First-principles data

| formula | space group | system | functional | result | experimental value |
|---|---|---|---|---|---|
| Mo2O7Y2 pyrochlore | - | - | PET-OMat-S (machine-learned potential) | mean atomic volume 12.7 Å³ per atom | volume 12.17 Å³/atom (diffraction) |
| tetragonal Pb2Se5SnZn2 | I4/mmm | at a pressure of 4 GPa | DFT (LDA) | average DOS within approximately ±0.2 eV of the Fermi level 0.109 states/eV per atom | - |
| monoclinic Co4Pd3Ru | Cm | - | hybrid DFT (HSE06) | calculated VBM–CBM gap 0.00 eV | - |
| CsCoS2 | Immm | -0.75% biaxial strain in the (100) plane | SOGGA | average DOS within approximately ±0.2 eV of the Fermi level 0.842 states/eV per atom; spin polarisation in the vicinity of the Fermi level -30.23 %; maximum spin magnetic moment on a single atom 0.684 μB | - |